MgScIrPt (P4mm, No. 99) by RPA@r2SCAN => heat of formation -0.94 eV/atom
Sn2PbSi5 (P-42m, No. 111) by r2SCAN+SOC => atomic volume 25.7 A^3/atom
Ti2V3C4 (C2/m) by BLYP => D(E) averaged from about 0.2 eV below to about 0.2 eV above E_F 0.450 states/eV per atom
BaSbAsO6 (P312, No. 149), P = 16 GPa by SevenNet-l3i5+D3(BJ) (machine-learned potential) => atomic volume 13.1 A^3/atom
NiAs-type SnCu (P63/mmc, No. 194) by DFT (PBEsol) => D(E) averaged from about 0.2 eV below to about 0.2 eV above E_F 0.312 states/eV per atom, ⟨v_F⟩ 11.32 10⁵ m/s, isotropically averaged Drude plasma energy 8.242 eV, intraband plasma frequency ω_p (E ∥ ab) 8.555 eV, intraband plasma frequency ω_p (E ∥ c) 7.579 eV, direction-averaged ρλ 8.923 10⁻¹⁶ Ω m²
ScNi5 (F-43m, No. 216), (111) plane strained biaxially by +0.8% by r2SCAN meta-GGA => atomic volume 12.2 A^3/atom [experiment: unstrained ScNi5 (P6/mmm): volume 12.34 Å³/atom (diffraction)]
Ti3Mo3IrAl (R3, No. 146) by DFT (PBEsol) => wavenumber of the lowest-lying optical phonon at the Brillouin zone centre (negative if imaginary) 125.6 cm⁻¹, ab-plane electron-phonon resistivity at 300 K 99.37 μΩ cm, c-axis electron-phonon resistivity at 300 K 88.28 μΩ cm, electron-phonon coupling constant λ 0.536, mean free path of electrons at 300 K 2.373 nm
β-BaHfP2O8 by HSE06 hybrid DFT => theoretical bandgap 6.29 eV
ZrTiSe4 (P2/m), -3% uniaxial strain along [010] by DFT-LDA => theoretical bandgap 0.00 eV
VTiCN (P2/m, No. 10) by PET-OMat-S (machine-learned potential) => atomic volume 9.4 A^3/atom
ScGaAl2N4 (Cmmm, No. 65), ε_[100] = +2.4%, uniaxial by HSE06 hybrid DFT => theoretical bandgap 3.33 eV
Rb2NiO2 (I4/mmm, No. 139) by HSE06 hybrid DFT => atomic volume 23.2 A^3/atom [experiment: volume 22.82 Å³/atom (diffraction)]
Ti2Se3 (R-3c, No. 167), (0001) plane strained biaxially by +1% by MACE-MPA-0 (machine-learned potential) => atomic volume 21.2 A^3/atom
Ba2Cu2STeSe (Cm, No. 8) by PET-OMAD-S (machine-learned potential) => S-wave velocity of the polycrystalline material 1.829 km/s, Debye temperature from elastic wave velocities 207.8 K
YLuPdZnO6 (R3, No. 146) by WC => heat of formation -2.18 eV/atom
Si4GeSn3 (R3m, No. 160), (0001) plane strained biaxially by -1% by r2SCAN meta-GGA => wavenumber of the lowest-lying optical phonon at the Brillouin zone centre (negative if imaginary) 36.56 cm⁻¹
CoNi2Ga (P4/mmm), -1% uniaxial strain along [001] by rVV10 => atomic volume 11.7 A^3/atom
CaIr2O6 (P-31m, No. 162) by vdW-DF2 => D(E) averaged from about 0.2 eV below to about 0.2 eV above E_F 0.828 states/eV per atom, electron spin polarization in an energy window around E_F 61.78 %, maximum site-projected spin moment 0.554 μ_B
Al2PSb (R3m, No. 160), P = 4 GPa by DFT (PBEsol) (remark: doubtful: the gap is so narrow that the bands may be crossed or inverted) => theoretical lowest direct bandgap 0.562 eV
Lu4S2TeSeH4 (C2/m) by SCAN (remark: doubtful: it includes the strain energy of another functional's geometry) => heat of formation -1.45 eV/atom
LaInS2 (P63/mmc, No. 194) by mBEEF => theoretical bandgap 1.83 eV
Fe3Co4Ge (P4/mmm, No. 123), P = 8 GPa by PBEsol+DMFT => largest long-lived d-shell local moment in the paramagnetic state 2.487 μ_B, largest unscreened (instantaneous) d-shell local moment 2.722 μ_B
Gd2Cu2GeSn (P-6m2, No. 187) by SevenNet-l3i5 (machine-learned potential) => heat of formation -0.62 eV/atom
BaRh3B2 (P6/mmm, No. 191), (0001) plane strained biaxially by +2% by HSE06 hybrid DFT => theoretical bandgap 0.00 eV